Computed values

## NaCuMnTeSe in P3m1, 1 + 1 superlattice
PBEsol0 results
theoretical band gap Eg: 1.42 eV

## ScTiGa in P4/nmm
DFT (PBEsol) results
theoretical band gap Eg: 0.00 eV

## ordered Cd0.5Hg0.5Te in P4/mmm, 3 + 3 superlattice
AM05 results
theoretical band gap Eg: 0.00 eV

## SrZn2Bi2 in I4/mmm
hybrid DFT (HSE06) results
theoretical band gap Eg: 0.00 eV

## Mn2SSe2, nanosheet, two layers, turned 180°, Se over S
rVV10 results
theoretical band gap Eg: 0.00 eV

## FeCo2Ir2ZnGa2 in P4/mmm, 2 + 2 superlattice
HISS results
theoretical band gap Eg: 0.00 eV

## CaCoSi in P4/nmm
hybrid DFT (HSE06) results
theoretical band gap Eg: 0.00 eV

## Co4Fe2AlGa in Pmmn, 2 + 2 superlattice
HISS results
theoretical band gap Eg: 0.00 eV

## LaAlTe2 in Pm
vdW-DF-C09 results
theoretical band gap Eg: 0.35 eV

## ordered Zr2Se0.5S0.5 in C2/m
optPBE-vdW results
theoretical band gap Eg: 0.00 eV

## ZrVCN in Pmma
TPSS results
theoretical band gap Eg: 0.00 eV

## B11 TiAu
rMS-RPBEl results
theoretical band gap Eg: 0.00 eV

## ScInTe2 in P-6m2, 2 + 2 superlattice
DFT-LDA results
theoretical band gap Eg: 0.00 eV

## CsRbCd2SbBi in Pmm2, 1 + 1 superlattice
hybrid DFT (HSE06) results
theoretical band gap Eg: 0.00 eV

## Ba4PbP in P4/mmm
SG4 results
theoretical band gap Eg: 0.00 eV

## Cs2LuScTe4 in R-3m, 1 + 1 superlattice
hybrid DFT (HSE06) results
theoretical band gap Eg: 1.78 eV

## TiRh2 in C2/m
vdW-DF2 results
theoretical band gap Eg: 0.00 eV

## ordered SnSe0.5S0.5 in Pm, 1 + 1 superlattice
N12-SX results
theoretical band gap Eg: 0.69 eV

## Ta2Mo2CoIrRh2 in Pmmm, 1 + 1 superlattice
HSE12 results
theoretical band gap Eg: 0.00 eV

## BaSrMgZnN in Pmm2, 2 + 2 superlattice
hybrid DFT (HSE06) results
theoretical band gap Eg: 0.00 eV

## LuVCo4 in F-43m
TASK results
theoretical band gap Eg: 0.00 eV

## delafossite CuScO2 in R-3m
hybrid DFT (HSE06) results
theoretical band gap Eg: 3.63 eV
lab value: optical gap = 3.88 eV (3-layer polytype, powder, UV-vis absorption spectra)

## LaLuK2F8 in P4/mmm, 1 + 1 superlattice
HSE03 results
theoretical band gap Eg: 8.28 eV

## La2ZrTiGe2 in P-4m2
BEEF-vdW results
theoretical band gap Eg: 0.00 eV